Calculated properties

crystal	symmetry	theory	result	measured
HfCuGa5	P4/mmm	DFT-r2SCAN	CIE 1976 lightness 84; CIE a* 0.00; colour coordinate b* 2; chroma C* 2	-
trizinc dicitrate dihydrate	P-1	r²SCAN+rVV10	Zn 3d orbital occupancy per atom 10; zinc 3d band centre (filled states only, valence band top at zero) -4.09 eV; H 1s orbital occupancy per atom 0.5; hydrogen 1s band centre (filled states only, valence band top at zero) -5.50 eV; C 2p orbital occupancy per atom 2.3; carbon 2p band centre (filled states only, valence band top at zero) -5.18 eV	-
ferroelectric lithium metaniobate	-	DFT-r2SCAN	abs(C_Q) for Nb 25.2 MHz; position of the highest-frequency peak in the niobium NQR spectrum 4.20 MHz; EFG tensor eigenvalue V_zz for O 2.04 ×10²¹ V/m²; asymmetry parameter of the electric field gradient at O 0.91; abs(C_Q) for O 1.26 MHz; position of the highest-frequency peak in the oxygen NQR spectrum 0.339 MHz	quadrupole coupling 22.02 MHz (for Nb, for ⁹³Nb)
Mg2CoNb2O8	C2/c	r²SCAN+U	elastic stiffness C46 -0.7 GPa	-
Mn3Fe3(PO4)4	P21	r²SCAN+U	distance to the convex hull 11 meV per atom; density ρ 3.83 g/cc	-
AlIrO4	Cmmm	DFT-r2SCAN	cell volume per atom 9.8 Å³/atom	-
CaNiCu2	R-3m	DFT-r2SCAN	Ni 3d orbital occupancy per atom 9.1; DOS-weighted average of E − E_F over occupied Ni 3d states -1.42 eV; Cu 3d orbital occupancy per atom 9.8; DOS-weighted average of E − E_F over occupied Cu 3d states -3.24 eV	-
TaMoIr6	P4/mmm	DFT-r2SCAN	shortest Ir–Ir distance 2.70 angstrom; shortest Mo–Ir bond length 2.72 angstrom; shortest Ta–Ir bond length 2.75 angstrom	-
Co4Ni7Cu	P-3m1	DFT-r2SCAN	mean Bader basin volume V_Bader of Co 10.4 Å³; mean Bader basin volume V_Bader of Ni 10.7 Å³; mean Bader basin volume V_Bader of Cu 10.8 Å³	-
RbAcCr2O8	P-3m1	DFT-r2SCAN	E_form -2.38 eV per atom	-
Ca2GaAl2	C2/m	DFT-r2SCAN	R(450 nm) 59 %; R(550 nm) 57 %; R(633 nm) 54 %; R(650 nm) 54 %	-
Cs2Ag2TiS4	P42/mcm	r²SCAN+rVV10	EFG tensor eigenvalue V_zz for Ti -1.35 ×10²¹ V/m²; asymmetry parameter of the electric field gradient at Ti 0.00; abs(C_Q) for Ti 8.08 MHz; position of the highest-frequency peak in the titanium NQR spectrum 1.73 MHz; EFG tensor eigenvalue V_zz for S 4.63 ×10²¹ V/m²; asymmetry parameter of the electric field gradient at S 0.56	-
SrMg2FeH8	P-3m1	r²SCAN shifted to the HSE06 gap	long-wavelength index of refraction 1.94; high-frequency relative permittivity 3.76; 589 nm refractive index 1.98; double refraction at long wavelengths 0.022; birefringence at 589 nm 0.022; constringence 31	-
MnPt6In	P4/mmm	DFT-r2SCAN	In 5p orbital occupancy per atom 2.1; DOS-weighted average of E − E_F over occupied In 5p states -4.79 eV	-
LaGaSe3	C2/m	r²SCAN+rVV10	E(VB) − E(VB−1) 0.09 eV	-
Cs2NaAcI6	Fm-3m	r²SCAN+rVV10	EFG tensor eigenvalue V_zz for Cs 0.00 ×10²¹ V/m²; EFG tensor eigenvalue V_zz for Na 0.00 ×10²¹ V/m²; EFG tensor eigenvalue V_zz for Ac 0.00 ×10²¹ V/m²; EFG tensor eigenvalue V_zz for I 6.20 ×10²¹ V/m²; asymmetry parameter of the electric field gradient at I 0.00; abs(C_Q) for I 103 MHz	-